Calculated properties

Task: estimate the DFT (r2SCAN) result for the point defect Cd_Ge in Hf3Ge2 (space group P4/mbm, #127) (1 of 12 replaced).
Answer: electronic density of states near the Fermi level (within about 0.4 eV) 0.633 states/eV per atom

Q: What does DFT (r2SCAN) give for the (10-10) surface of Fe7GaAl4 (space group P-3m1) (10.5 Å film)?
A: The magnetization M is 1.38 μB/atom.

Task: estimate the DFT (PBEsol) result for the neutral point defect B_i in Cr6LaS8 (space group R-3, #148) (30-site supercell, all Δμ = 0 relative to the elemental phases).
Answer: formation energy 2.31 eV

Task: estimate the HSE12 result for YbCsI3(001) (space group Pnma, #62) (8.3 Å thick layer) (remark: doubtful: it includes the strain energy of another functional's geometry).
Answer: specific surface energy 0.15 J/m2

Q: What does hybrid DFT (HSE06) give for a neutral Pb interstitial in PbCl2 (space group Fm-3m) (24-atom cell, Pb-rich) (remark: doubtful: it includes the strain energy of another functional's geometry)?
A: The formation energy is 2.75 eV.

Q: What does DFT (r2SCAN) give for the neutral point defect Va_Zn (5-fold site) in Al2Zn9Sc3 (space group C2/m, #12) (28-site supercell, all Δμ = 0 relative to the elemental phases)?
A: The formation energy is 1.38 eV.

Q: What does DFT (PBEsol) give for AuCa2O2Br(11-20) (space group R-3m, #166) (5.7 Å thick layer)?
A: The calculated Eg is 2.07 eV.

Task: estimate the HSE03 result for rock salt neptunium antimonide.
Answer: calculated Eg 0.00 eV

Task: estimate the DFT (PBEsol) result for the point defect Cd_Al (3-fold site) in Al2Hf2Si2C5 (space group R3m, #160) (1 of 8 replaced).
Answer: electronic density of states near the Fermi level (within about 0.4 eV) 0.153 states/eV per atom

Q: What does DFT (PBEsol) give for a sheet of CdAt2 (space group P-3m1) (1 layer)?
A: The ionization energy is 5.79 eV.

Task: estimate the DFT (r2SCAN) result for Pb6S2SeTe3(010) (space group C2/m, #12) (13.2 Å thick layer).
Answer: conduction band minimum below the vacuum level 3.56 eV

Task: estimate the DFT (PBEsol) result for the (11-20) surface of HfPd4Al3 (space group R-3m) (4.4 Å film).
Answer: electron work function 4.57 eV

Task: estimate the DFT (r2SCAN) result for the neutral point defect Va_Ni in NiO2F (space group C222_1, #20) (cell size N_atoms = 32).
Answer: average outward breathing displacement of the defect's nearest neighbours 0.052 Å and max. displacement of host atoms 0.128 Å

Q: What does hybrid DFT (HSE06) give for a neutral K vacancy in CsKSb3 (space group Fmmm) (30-atom cell, from the pure elements) (remark: doubtful: it includes the strain energy of another functional's geometry)?
A: The formation energy is 2.03 eV.

Task: estimate the DFT (r2SCAN) result for the neutral point defect Va_Ta (site 1 of 3) in MoTa3Si2C6 (space group P3m1, #156) (48-site supercell, all Δμ = 0 relative to the elemental phases).
Answer: formation energy 4.24 eV

Q: What does r²SCAN+rVV10 give for CoNb2(101) (space group I4/mcm, #140) (3.8 Å thick layer)?
A: The electron work function is 4.09 eV.

Task: estimate the TM result for the neutral point defect Cu_i in Al5Cu2AgCo2 (space group Cm, #8) (cell size N_atoms = 30) (remark: doubtful: the average over energy may be far from the value at the Fermi level itself, and can even change the other way).
Answer: electronic density of states near the Fermi level (within about 0.4 eV) 0.393 states/eV per atom

Q: What does DFT (r2SCAN) give for V substituting for Zr (13-fold site) in Zr3AgZn2 (space group P4/mmm) (1 in 12) (remark: doubtful)?
A: The total spin moment per cell is 0.622 μB.

Task: estimate the MS0 result for the point defect As_Se (site 1 of 3) in Sn4ZrS7Se3 (space group P3m1, #156) (1 of 9 replaced) (remark: doubtful: the moment doesn't fit the electron count, so bands are partly filled on this k-mesh).
Answer: total spin moment per cell 0.756 μB and maximum atom-resolved spin moment 0.151 μB

Q: What does r²SCAN+SOC give for SiSn(001) (space group I2_13, #199) (film thickness: 10.7 Å, termination: H) (remark: doubtful: it includes the strain energy of another functional's geometry)?
A: The surface energy γ relative to the bulk crystal and gas-phase H2 is 0.004 J/m2.

Task: estimate the PET-MAD-S 1.6 (machine-learned potential) result for AlTa2(101) (space group I4/mcm, #140) (17.8 Å thick layer).
Answer: specific surface energy 2.66 J/m2

Q: What does DFT (PBEsol) give for GaEuGe (space group P6_3/mmc, #194)?
A: The lattice parameter along the a axis is 4.215 Å and the c-axis lattice parameter is 17.09 Å.
When it is measured, a = 4.265, c = 18.041 Å (292 K, diffraction).

Q: What does PET-OMat-S (machine-learned potential) give for GaInB4As6 (space group Cm, #8)?
A: The formation enthalpy is 0.07 eV/atom.

Task: estimate the PBEsol+SOC result for MoSmO4 (space group I4_1/amd, #141).
Answer: electronic density of states near the Fermi level (within about 0.4 eV) 1.305 states/eV per atom, maximum atom-resolved spin moment 5.336 μB and largest orbital moment magnitude on any atom 2.044 μB

Task: estimate the DFT (r2SCAN) result for Sb substituting for Bi in ScPb2BiO6 (space group P21/c) (1 in 4).
Answer: lattice parameter along the a axis 5.833 Å, b 5.806 Å, c-axis lattice parameter 10.06 Å, average of the 6 shortest interatomic distances from the doping site 2.002 Å and per-atom volume change ΔV/V0 -1.352 %

Task: estimate the TASK result for Rh3Ti(10-11) (space group P6_3/mmc, #194) (9.5 Å thick layer).
Answer: electronic density of states near the Fermi level (within about 0.2 eV) 0.824 states/eV per atom

Task: estimate the DFT (LDA) result for the point defect Pt_Si in SiO2 (silicon dioxide) (space group I-42d, #122) (1 of 16 replaced) (remark: doubtful: it includes the strain energy of another functional's geometry).
Answer: substitution energy 11.07 eV

Q: What does EV93 give for VY2AsO8(100) (space group I-4m2, #119) (10.6 Å thick layer)?
A: The ionization energy is 6.83 eV.

Q: What does BEEF-vdW give for Hf5YN6(010) (space group C2/m, #12) (14.5 Å thick layer)?
A: The electron work function is 3.86 eV.

Q: What does hybrid DFT (HSE06) give for the neutral point defect Va_Cd (site 4 of 4) in Cd2MgS2Se (space group Cm, #8) (36-site supercell, all Δμ = 0 relative to the elemental phases)?
A: The formation energy is 3.86 eV.

Task: estimate the hybrid DFT (HSE06) result for the point defect Bi_Hg in HgO (mercury(II) oxide) (space group P3_221, #154) (1 of 12 replaced).
Answer: calculated widest DOS gap near the Fermi level EF 1.593 eV and calculated occupied-unoccupied gap 0.000 eV
When undoped HgO (Pnma) is measured, the band gap is 1.9 eV (powder).

Q: What does v2-sregTM give for AlZr3C (space group Cmcm, #63)?
A: The electronic density of states near the Fermi level (within about 0.4 eV) is 0.690 states/eV per atom.